First-principles data

Task: estimate the MACE-MPA-0 (machine-learned potential) result for Rb6OTe2 (space group Fm-3m).
Answer: volume per atom 39.6 Å3/atom

Task: estimate the HSE06 result for Ba2CuS3 (space group Immm).
Answer: volume per atom 26.9 Å3/atom

Task: estimate the r2SCAN result for InAl2PAs2 (space group P3m1, trigonal).
Answer: volume per atom 23.8 Å3/atom

Task: estimate the HSE06 result for Sn3PbSi2 (space group Imm2, orthorhombic).
Answer: volume per atom 30.5 Å3/atom

Q: What does PBEsol give for Ti2Ag (space group I4/mmm) (-2% uniaxial strain along [100])?
A: The volume per atom is 16.5 Å3/atom.

Task: estimate the r2SCAN result for La2ScInO (space group P4/mmm, tetragonal).
Answer: volume per atom 23.8 Å3/atom

Q: What does LDA give for CsZn4BiAs2 (space group P4/mmm, tetragonal) (+2% axial strain in the [001] direction)?
A: The volume per atom is 23.7 Å3/atom.

Q: What does PET-MAD-S 1.6 (machine-learned potential) give for CaMgSe2 (space group R3m)?
A: The volume per atom is 23.4 Å3/atom.

Q: What does SCAN give for ScPtCuIn (space group F-43m, cubic)?
A: The volume per atom is 16.6 Å3/atom.

Task: estimate the HSEsol result for Fr2MnI2Cl4 (space group I4/mmm, tetragonal) ((001)-plane biaxial strain: -0.5%).
Answer: volume per atom 32.8 Å3/atom

Task: estimate the PBEsol result for InAl3P2As2 (space group Cm).
Answer: volume per atom 22.8 Å3/atom

Q: What does HSE06+D3 give for ScAgTe2 (space group P-3m1, trigonal)?
A: The volume per atom is 26.0 Å3/atom.

Task: estimate the HSE06 result for TiCu2Al (space group Fm-3m, cubic) ((110)-plane biaxial strain: -1%).
Answer: volume per atom 13.4 Å3/atom
Experiment gives unstrained TiCu2Al (Fm-3m) a volume of 13.66 Å³/atom (diffraction).

Q: What does r2SCAN give for Mg3Zn2S3Se2 (space group Cm, monoclinic)?
A: The volume per atom is 22.7 Å3/atom.

Q: What does r2SCAN give for Cu2AlBSe4 (space group I-4, tetragonal) (-1.5% axial strain in the [001] direction)?
A: The volume per atom is 19.1 Å3/atom.

Q: What does PBEsol give for Ag2Cu3Al3 (space group R32)?
A: The volume per atom is 14.2 Å3/atom.